Calculations on MgSb2O6 [P-31m, trigonal] with SevenNet-0 (machine-learned potential) yield a formation enthalpy of -1.75 eV per atom. Measurements on MgSb2O6 (bystromite (tetragonal), P42/mnm) find a formation enthalpy of -1743 kJ/mol, or -2.007 eV/atom (powder, 298.15 K, high-temperature oxide melt solution calorimetry).
Calculations on ZnGePAs [R3m] (at 1 GPa) with optB86b-vdW yield a density of states within about 0.2 eV of the Fermi energy of 0.077 states/eV per atom.
Calculations on CdMgRb2As2 [P-4m2, tetragonal] with DFT (LDA) yield a theoretical electronic band gap of 0.48 eV.
Calculations on MgNaCsSe2 [I-4m2, tetragonal] with vdW-DF3-opt2 yield a conduction-band effective mass of 0.23 m_e.
Calculations on MoNi2Cu [P4/mmm] with DFT-PBEsol yield a single-crystal elastic constant C33 of 256.3 GPa, a single-crystal elastic constant C44 of 144.6 GPa, a free-carrier plasma energy averaged over all directions of 5.674 eV, an ωp (basal plane) of 5.830 eV, a c-axis unscreened plasma energy of 5.348 eV and a direction-averaged ρλ of 8.570 10⁻¹⁶ Ω m².
With r2SCAN+rVV10, we obtain for KLiAl2Si2 [P4mm] (remark: doubtful: it includes the strain energy of another functional's geometry) a formation enthalpy of -0.13 eV per atom.
Calculations on Al2CuAg [P63mc, hexagonal] with TM yield a volume per atom of 15.1 Å³/atom.
Calculations on Ba2CdO3 [Immm] with hybrid DFT (HSE06) (remark: doubtful: two programs disagree under PBEsol) yield a formation enthalpy of -2.03 eV per atom.
With HISS, we obtain for Ta4Nb4MnFe [Cmmm] a density of states within about 0.4 eV of the Fermi energy of 0.567 states/eV per atom.
With PBEsol+U, we obtain for ZnCuY2As2O2 [P-4m2, tetragonal] a volume per atom of 16.2 Å³/atom.
With DFT (r2SCAN), we obtain for InAg2O4 [I41/a, tetragonal] a volume per atom of 12.0 Å³/atom.
Calculations on Al2Ni3Mo [P4/mmm, tetragonal] with hybrid DFT (HSE06) yield a volume per atom of 12.0 Å³/atom.
Calculations on SnBr2I2 [C2/c, monoclinic] (at 3 GPa) with HSE06+D3(BJ) yield a theoretical electronic band gap of 2.60 eV.
Calculations on CaAl2As2 [R-3m] with DFT-PBEsol (remark: without LO-TO splitting) yield a highest Γ-point phonon frequency of 420 cm⁻¹.
Calculations on PdCaF6 [Fm-3m, cubic] (+1% biaxial strain in the (111) plane) with PBEsol+DMFT yield a largest screened d-shell local moment in the paramagnetic phase of 0.034 μ_B and a max. instantaneous d moment of 0.987 μ_B.
Calculations on Pt2NbSe3Te3 [P3m1, trigonal] with HSE06+D3(BJ) yield a volume per atom of 21.6 Å³/atom.
Calculations on Cu2Ti3 [I4/mmm, tetragonal] with HSE12s+SOC yield a theoretical electronic band gap of 0.00 eV.
With DFT-PBEsol, we obtain for KCoS2 [R3m] a theoretical lowest direct bandgap of 0.867 eV.
With DFT (r2SCAN), we obtain for rutile MoO2 [P42/mnm, tetragonal] a lowest zone-centre optic mode frequency (negative when imaginary) of 160.0 cm⁻¹.
With MACE-MPA-0 (machine-learned potential), we obtain for Hg2Pb3SeTe4 [R-3m, rhombohedral] a single-crystal elastic constant C11 of 39.96 GPa, a single-crystal elastic constant C12 of 50.30 GPa, a single-crystal elastic constant C13 of 32.09 GPa, a single-crystal elastic constant C33 of 58.72 GPa and a single-crystal elastic constant C44 of -14.42 GPa.
Calculations on Mo2TiNb [F-43m, cubic] (on the lattice of NbWMo2) with hybrid DFT (HSE06) yield a theoretical electronic band gap of 0.00 eV.
Calculations on AgYO2 [P63/mmc, hexagonal] (at 4 GPa) with DFT (r2SCAN) (remark: without LO-TO splitting) yield a highest Γ-point phonon frequency of 677 cm⁻¹.
Calculations on Ag2SrGeSi [Fmm2, orthorhombic] with DFT (LDA) yield a density of states within about 0.4 eV of the Fermi energy of 0.322 states/eV per atom.
Calculations on La3Ag2Al [P-3m1] with hybrid DFT (HSE06) yield a theoretical electronic band gap of 0.00 eV.
Calculations on SnIrV [F-43m, cubic] with hybrid DFT (HSE06) yield a theoretical lowest direct bandgap of 1.725 eV and a directional harmonic mean hole mass ⟨1/mh*⟩⁻¹ of 0.749 m_e.
Calculations on C3IN [P21/m, monoclinic] (on the lattice of C3BrN) with HSE06+D3 yield a theoretical electronic band gap of 4.05 eV.
With SevenNet-0 (machine-learned potential), we obtain for Ni2Pt7 [P-31m, trigonal] (+2.4% biaxial strain in the (11-20) plane) a lowest zone-centre optic mode frequency (negative when imaginary) of 37.00 cm⁻¹.
Calculations on Ag10InSn [C2/m] (-3% biaxial strain in the (001) plane) with DFT (r2SCAN) yield a lowest zone-centre optic mode frequency (negative when imaginary) of 57.50 cm⁻¹.
With HSE06+D3, we obtain for C2N2 [Pbca, orthorhombic] (remark: without LO-TO splitting) a highest Γ-point phonon frequency of 2493 cm⁻¹. As measured, it has a highest zone-centre phonon of 2340 cm⁻¹ (20 K, Raman spectroscopy).
Calculations on Zn3LaGe [Cm, monoclinic] (on the lattice of LaAu3Ge) with DFT-PBEsol yield a density of states within about 0.2 eV of the Fermi energy of 0.549 states/eV per atom, a free-carrier plasma energy averaged over all directions of 4.193 eV and a direction-averaged ρλ of 15.40 10⁻¹⁶ Ω m².
Calculations on chalcopyrite CuBS2 (+1.5% biaxial strain in the (100) plane) with r2SCAN-L yield a total energy per atom referenced to zero strain of 3.183 meV atom⁻¹ and a ⟨σ∥⟩ (tension positive) of 2.574 GPa.
With DFT (r2SCAN), we obtain for ordered Hf0.75Zr0.25O2 [P1, triclinic] a static k value of 22.6.